Y6NbSe12 (#148) | PBEsol | V/N 25.7 Å3/atom
Al2PAs (R-3m) | PBE0 | V/N 22.3 Å3/atom
Sn3Ge2Si7 (#8), -1.2% strain applied along the [001] axis | PET-OMat-S (machine-learned potential) | V/N 24.1 Å3/atom
Ta3Ni4 (#139), +2% strain applied along the [100] axis | PBEsol | V/N 13.6 Å3/atom
V6C3P (R3) | GFN1-xTB (tight binding) | V/N 10.8 Å3/atom
antiperovskite Ba3SnO (Pm-3m) | r²SCANh+SOC | V/N 32.6 Å3/atom [expt.: volume 32.34 Å³/atom (diffraction)]
Mo4GeC2As (#187) | MACE-MPA-0 (machine-learned potential) | V/N 12.8 Å3/atom
AuSn (#123) | rVV10 | V/N 23.0 Å3/atom [expt.: AuSn (P63/mmc): volume 22.35 Å³/atom (diffraction)]